Computed values

Ag₄O₄PbSr in C2, -1.5% biaxial strain in the (010) plane
functional: MACE-MPA-0 (machine-learned potential)
average volume per atom: 18.8 Å³ per atom

ordered Ge₁.₅Sn₁.₅N₄ in P6̄
functional: PET-OMat-S (machine-learned potential)
average volume per atom: 14.7 Å³ per atom

CuAu-ordered CuInS2 in P-4m2, -1% uniaxial strain along [100]
functional: PET-OMAD-S (machine-learned potential)
average volume per atom: 20.7 Å³ per atom
lab value: unstrained CuInS2 (I-42d): volume = 21.22 Å³/atom (diffraction)

MgO₃Zn₂ in P3m1
functional: MACE-MPA-0+D3(BJ) (machine-learned potential)
average volume per atom: 12.0 Å³ per atom

ordered SnSe₀.₅S₀.₅ in Pmc2₁
functional: MACE-MPA-0 (machine-learned potential)
average volume per atom: 27.6 Å³ per atom

Ba₂Cd₃Li₂Sn₃ in Cm, -0.75% biaxial strain in the (100) plane
functional: PET-OMAD-S (machine-learned potential)
average volume per atom: 26.3 Å³ per atom

ordered Ta₀.₅Nb₀.₅P in Imm2, Imm2 order with 50% unlike pairs
functional: PET-OMAD-S (machine-learned potential)
average volume per atom: 15.5 Å³ per atom

Ti5CN4 in R-3m, -2% biaxial strain in the (0001) plane
functional: GFN1-xTB (tight binding)
average volume per atom: 9.1 Å³ per atom

ordered AgCl₀.₅Br₀.₅ in Imma, +3.6% biaxial strain in the (001) plane
functional: GFN1-xTB (tight binding)
average volume per atom: 23.9 Å³ per atom

Al₂Cd₂Li in P4/nmm
functional: SevenNet-l3i5 (machine-learned potential)
average volume per atom: 22.0 Å³ per atom

beta-FeB in Pnma, spins ferromagnetic
functional: DFT (PBE)
average volume per atom: 8.0 Å³ per atom
lab value: FeB (Pnma): volume = 8.23 Å³/atom (300 K, diffraction)

Al₂CS in R3m, -1% uniaxial strain along [1-100]
functional: DFT (PBE)
average volume per atom: 15.7 Å³ per atom

Ag3AuIn4N4I4 in C2, -1.2% uniaxial strain along [010]
functional: PET-OMat-S (machine-learned potential)
average volume per atom: 25.0 Å³ per atom

ordered Zr₀.₅Ti₀.₅Si in Pm
functional: MACE-MPA-0 (machine-learned potential)
average volume per atom: 16.3 Å³ per atom

rock-salt LaSb in Fm3̄m
functional: PET-MAD-S 1.6 (machine-learned potential)
average volume per atom: 35.1 Å³ per atom
lab value: volume = 33.93 Å³/atom (diffraction)

Mo₃NaSe₃ in P6₃/m, -1% biaxial strain in the (11-20) plane
functional: GFN1-xTB (tight binding)
average volume per atom: 18.7 Å³ per atom

Tl2NiAlF7 in Imma
functional: PBE+U
average volume per atom: 15.1 Å³ per atom

AlClO in Pmmn
functional: PBE+D3(BJ)
average volume per atom: 14.9 Å³ per atom
lab value: volume = 16.71 Å³/atom (diffraction)

α-Ag₃O₄V, +3% biaxial strain in the (001) plane
functional: PET-MAD-S 1.6 (machine-learned potential)
average volume per atom: 14.9 Å³ per atom
lab value: unstrained Ag3O4V (C2/c): volume = 14.55 Å³/atom (153 K, diffraction)

ordered Ge₀.₇₅Sn₀.₂₅ in P4̄m2
functional: PET-OMAD-S (machine-learned potential)
average volume per atom: 25.6 Å³ per atom

beta-CsI₃Pb
functional: PET-MAD-S 1.6 (machine-learned potential)
average volume per atom: 49.2 Å³ per atom
lab value: CsI3Pb (Pnma): volume = 47.46 Å³/atom (295 K, diffraction)

PbFCl-type FISr
functional: PET-OMAD-S (machine-learned potential)
remark: doubtful: it relaxed to a cell whose proportions differ from the given one's by over 8%
average volume per atom: 26.3 Å³ per atom

Heusler MnNi₂Sn, -1% uniaxial strain along [110]
functional: MACE-MPA-0 (machine-learned potential)
average volume per atom: 13.9 Å³ per atom
lab value: unstrained MnNi2Sn (Fm-3m): volume = 13.91 Å³/atom (diffraction)

LuN₂Y in P6̄m2, at 5 GPa
functional: revPBE
average volume per atom: 16.3 Å³ per atom

ordered Sn₀.₂Si₀.₈C in R3m, +0.8% uniaxial strain along [0001]
functional: DFT (PBE)
average volume per atom: 11.7 Å³ per atom

MoReS₃Se in Pm
functional: r2SCAN+D3(BJ)
average volume per atom: 18.3 Å³ per atom

O₁₀Sb₂TaV in Amm2, +2.25% biaxial strain in the (010) plane
functional: DFT (PBEsol)
average volume per atom: 16.5 Å³ per atom

Co₂Ir in P3m1
functional: DFT (PBE)
average volume per atom: 12.4 Å³ per atom

B₆La in Pm3̄m
functional: SCAN
average volume per atom: 10.2 Å³ per atom
lab value: volume = 10.26 Å³/atom (diffraction)

CoRh in P6̄m2, +1.5% biaxial strain in the (11-20) plane
functional: DFT (PBEsol)
average volume per atom: 12.6 Å³ per atom

orthorhombic BaO₃Ti, at 9 GPa
functional: DFT (PBEsol)
average volume per atom: 12.1 Å³ per atom
lab value: BaO3Ti (Amm2) at ambient pressure: volume = 12.87 Å³/atom (diffraction)

FH₂In in P4/mmm, -1.5% biaxial strain in the (001) plane
functional: PET-MAD-S 1.6 (machine-learned potential)
average volume per atom: 14.6 Å³ per atom